Q: What does rev-vdW-DF2 give for Hf1 S3 Se3 Sn2 [No. 146]?
A: The E_form is -0.73 eV atom⁻¹.

Task: estimate the MACE-MPA-0 (machine-learned potential) result for Cs1 I1 O2 [No. 15].
Answer: E_form -0.98 eV atom⁻¹

Q: What does r²SCAN+rVV10 give for Hf1 Se2 Te6 W2 Zr1 [No. 6] (remark: doubtful: it includes the strain energy of another functional's geometry)?
A: The E_form is -0.49 eV atom⁻¹.

Task: estimate the DFT-PBEsol result for La2 Pd1 Rh2 Si3 [No. 38].
Answer: E_form -1.06 eV atom⁻¹

Q: What does hybrid DFT (HSE06) give for scandium phosphide [No. 194] (input structure: wurtzite (B4)) (remark: doubtful: it includes the strain energy of another functional's geometry)?
A: The E_form is -1.46 eV atom⁻¹.
When ScP (Fm-3m) is measured, the formation enthalpy is -343 kJ/mol (298 K, Knudsen effusion at 1767-2209 K).

Task: estimate the rev-vdW-DF2 result for Mo3 S4 Te4 W1 [No. 187].
Answer: E_form -0.55 eV atom⁻¹

Task: estimate the DFT-PBEsol result for As1 Ga4 In1 P1 Sb3 [No. 1] (remark: doubtful: it relaxed to a cell whose proportions differ from the given one's by over 8%).
Answer: E_form -0.15 eV atom⁻¹

Q: What does r²SCAN+D3(BJ)-ATM give for Ca2 O6 Ru1 Zn1 [No. 87]?
A: The E_form is -2.08 eV atom⁻¹.

Task: estimate the TM result for As2 Be4 Na1 P1 [No. 12].
Answer: E_form -0.22 eV atom⁻¹

Task: estimate the DFT (r2SCAN) result for Co4 Fe1 Mn3 [No. 123].
Answer: E_form -0.18 eV atom⁻¹

Task: estimate the MS1 result for C2H6O6 [No. 14] (remark: doubtful: it includes the strain energy of another functional's geometry).
Answer: E_form -1.00 eV atom⁻¹
Measurements on it find a formation enthalpy of -1426 kJ/mol (298 K, combustion calorimetry).

Task: estimate the DFT-PBEsol result for Mn1 Sn6 [No. 63].
Answer: E_form 0.11 eV atom⁻¹

Task: estimate the DFT (r2SCAN) result for Ba4Ga6O12S [I-43m].
Answer: E_form -2.43 eV atom⁻¹

Task: estimate the hybrid DFT (HSE06) result for S2 Se2 Sn1 W1 [No. 164] (remark: doubtful: it includes the strain energy of another functional's geometry).
Answer: E_form -0.28 eV atom⁻¹

Task: estimate the DFT (r2SCAN) result for B1 Ga2 In1 P4 [No. 115].
Answer: E_form -0.25 eV atom⁻¹

Q: What does DFT (r2SCAN) give for Ga6 Pd1 [No. 123]?
A: The E_form is -0.06 eV atom⁻¹.

Q: What does mBEEF give for Hf2 Mn1 Pt9 [No. 123] (FM spin arrangement) (remark: doubtful: it includes the strain energy of another functional's geometry)?
A: The E_form is -1.00 eV atom⁻¹.

Task: estimate the DFT (r2SCAN) result for Co2 Cu3 Pt2 [No. 12] (remark: doubtful: it includes the strain energy of another functional's geometry).
Answer: E_form -0.02 eV atom⁻¹

Q: What does DFT (LDA) give for Br1 Ca2 Ni1 O3 [No. 129] (remark: doubtful: it includes the strain energy of another functional's geometry)?
A: The E_form is -2.29 eV atom⁻¹.

Q: What does optB88-vdW give for Fe1 Ir1 La1 Si2 [No. 5] (remark: doubtful: it includes the strain energy of another functional's geometry)?
A: The E_form is -0.78 eV atom⁻¹.

Q: What does hybrid DFT (HSE06) give for Al1 Ir1 Y1 [No. 189] (remark: doubtful: it includes the strain energy of another functional's geometry)?
A: The E_form is -1.02 eV atom⁻¹.

Task: estimate the LAK result for As1 Cs2 P1 Si1 [No. 46] (remark: doubtful: it includes the strain energy of another functional's geometry).
Answer: E_form -0.58 eV atom⁻¹

Task: estimate the hybrid DFT (HSE06) result for Au1 Si2 [No. 61] (remark: doubtful: it includes the strain energy of another functional's geometry).
Answer: E_form 0.14 eV atom⁻¹

Q: What does rVV10 give for C18H10I2N2 [No. 14]?
A: The E_form is -0.07 eV atom⁻¹.

Q: What does vdW-DF2 give for Bi1 Sc1 Zr1 [No. 139]?
A: The E_form is -0.34 eV atom⁻¹.

Q: What does PET-OMat-S (machine-learned potential) give for Ag3Ni [P4/mmm]?
A: The E_form is 0.13 eV atom⁻¹.

Q: What does DFT-PBEsol give for Y2ScRu9 [R-3m]?
A: The E_form is -0.04 eV atom⁻¹.

Task: estimate the AM05 result for Cd1 O4 Rb2 Ti1 [No. 82].
Answer: E_form -2.13 eV atom⁻¹

Task: estimate the MACE-MPA-0 (machine-learned potential) result for LuTeSe2O [P4/nmm].
Answer: E_form -1.54 eV atom⁻¹

Task: estimate the SevenNet-0+D3(BJ) (machine-learned potential) result for Al2 Ga1 Te3 [No. 12].
Answer: E_form -0.31 eV atom⁻¹

Task: estimate the DFT (LDA) result for C2 Pb1 Sn1 Ti4 [No. 10].
Answer: E_form -0.71 eV atom⁻¹

Task: estimate the PET-OMAD-S (machine-learned potential) result for Cu3Sb [P63/mmc].
Answer: E_form 0.06 eV atom⁻¹
When Cu3Sb (phase not stated) is measured, the formation enthalpy is -2.5 kcal/mol (298 K).